Calculated properties

Ge2MnSe4 [R-3m] (at 3 GPa) was studied in HSE12s, where its max. atomic spin moment ms equals 4.380 μB. Within HSE06, DyMn2O6 [P-31m] (remark: not the ground state; doubtful: the cell isn't fully relaxed) is found to have a max. atomic spin moment ms of 5.551 μB. Within LDA (VWN)+U, Ba2FeLuO6 [Fm-3m] (remark: not the ground state) is found to have a max. atomic spin moment ms of 2.734 μB. Mg3Mn3Se4Te2 [P3m1] was studied in PBEsol (remark: not the ground state), where its max. atomic spin moment ms equals 4.350 μB. F6K2RuTi [Fm-3m] was studied in PBEsol+SOC (remark: doubtful), where its max. atomic spin moment ms equals 2.449 μB and its largest absolute orbital contribution to an atom's magnetic moment equals 0.275 μB. Within r²SCAN+SOC, F6OsRb [R-3] is found to have a max. atomic spin moment ms of 2.215 μB and a largest absolute orbital contribution to an atom's magnetic moment of 0.099 μB. Within rev-vdW-DF2, BaFeOS [P21/m] is found to have a max. atomic spin moment ms of 3.035 μB. Measurements on unstrained Ba2LaO6Ru (P-1) find an ordered moment of 1.96 μB (powder, for Ru, neutron diffraction). Ba2LaO6Ru [P-1] (+1% biaxial strain in the (100) plane, other dimensions held) was studied in TPSSh (remark: not the ground state), where its max. atomic spin moment ms equals 2.073 μB. In experiments on NiC2N2S2 (C2/m), the ordered moment is 1.75 μB (for Ni, 1.5 K, neutron powder diffraction). Within AM05+U+SOC, NiC2N2S2 [C2/m] is found to have a max. atomic spin moment ms of 1.612 μB and a largest absolute orbital contribution to an atom's magnetic moment of 0.185 μB. Within HLE17, CrNaS4Ti [Cm] is found to have a max. atomic spin moment ms of 3.280 μB. Within optB86b-vdW, C2MnN2SSe [Cm] (remark: not the ground state) is found to have a max. atomic spin moment ms of 4.297 μB. CoWF6 [R-3] (on the lattice of MnWF6) was studied in r2SCAN (remark: doubtful: it relaxed to a cell whose proportions differ from the given one's by over 8%), where its max. atomic spin moment ms equals 2.653 μB. Within B1WC, NiPtF6 [R-3] (+0.75% biaxial strain in the (10-10) plane) is found to have a max. atomic spin moment ms of 1.760 μB. Within PBEsol, ZnFeP2O7 [P1] is found to have a max. atomic spin moment ms of 3.354 μB. Within PBEsol+SOC, Gd3RbK2S6 [C2/m] is found to have a max. atomic spin moment ms of 6.735 μB and a largest absolute orbital contribution to an atom's magnetic moment of 0.028 μB. Within HSE12, LaNaO4V [P4/nmm] (-2.25% uniaxial strain along [001]) (remark: not the ground state) is found to have a max. atomic spin moment ms of 0.773 μB, a strain energy per atom of 1.831 meV atom⁻¹ and a stress along the uniaxial loading direction (positive for tension) of -2.089 GPa.